Simulation summary

We ran SevenNet-l3i5 (machine-learned potential) on the Pd-Ni compound PdNi (P-6m2, hexagonal) (+1.5% biaxial strain in the (10-10) plane) and found that its volume is 14 Å³/atom. In the lab, unstrained S (Fddd) shows a volume of 25.76 Å³/atom (298 K, diffraction). When sulfur (P3121, trigonal) (+1.5% biaxial strain in the (0001) plane) is calculated with PBE+D3(BJ), the volume is 24 Å³/atom. We ran DFT (r2SCAN) on lithium niobium selenide (Li2NbSe2) (P-4m2, tetragonal) (P-4m2 order with 67% unlike pairs) and found that its volume is 21 Å³/atom. When strontium manganese arsenide (Sr2MnAs2) (Cmcm, orthorhombic) is calculated with DFT (PBE), the volume is 26 Å³/atom. In experiments on unstrained BN (P63/mmc), the volume is 9.04 Å³/atom (diffraction). When h-boron nitride (P63/mmc, hexagonal) (-1.6% uniaxial strain along [1-100]) is calculated with rev-vdW-DF2, the volume is 9 Å³/atom. In experiments on unstrained BaTiO3 (Amm2), the volume is 12.87 Å³/atom (diffraction). We ran rigid-ion Morse (force field) on orthorhombic perovskite BTO (-3% biaxial strain in the (001) plane) (remark: doubtful) and found that its volume is 12 Å³/atom. We ran PBE+U on zinc iron tantalum oxide (Zn2Fe2Ta2O9) (C2, monoclinic) and found that its volume is 12 Å³/atom. When Ir (Fm-3m) at ambient pressure is measured, the volume is 14.15 Å³/atom (diffraction). We ran rSCAN on fcc iridium (at 5 GPa) and found that its volume is 14 Å³/atom. When PtGe (Pnma) is measured, the volume is 16.08 Å³/atom (diffraction). We ran DFT (PBE) on orthorhombic platinum monogermanide and found that its volume is 17 Å³/atom. When the Ag-Pt-Zn compound Ag2PtZn (P4/mmm, tetragonal) is calculated with DFT (PBEsol), the volume is 16 Å³/atom. We ran SevenNet-l3i5 (machine-learned potential) on strontium aluminum titanium oxide (SrAl2TiO6) (P4/mmm, tetragonal) and found that its volume is 10 Å³/atom. In experiments on unstrained CaNaAsO4 (Pnma), the volume is 14.32 Å³/atom (173 K, diffraction). We ran PET-OMat-S (machine-learned potential) on CaNaAsO4 (Pnma, orthorhombic) (+3% biaxial strain in the (001) plane) and found that its volume is 15 Å³/atom. We ran PBE+D3(BJ) on HgCdBr2I2 (P-4m2, tetragonal) (-0.5% uniaxial strain along [110]) and found that its volume is 37 Å³/atom. When Pb7S5Te2 (C2/m, monoclinic) (-1.5% uniaxial strain along [010]) is calculated with PET-OMat-S (machine-learned potential), the volume is 29 Å³/atom. When LuPt2Ni2In4 (P63/mmc) is calculated with DFT (PBE), the volume is 19 Å³/atom. When Hf3S3Te2Se (P31m, trigonal) (-2% uniaxial strain along [11-20]) is calculated with PBE+D3(BJ), the volume is 24 Å³/atom.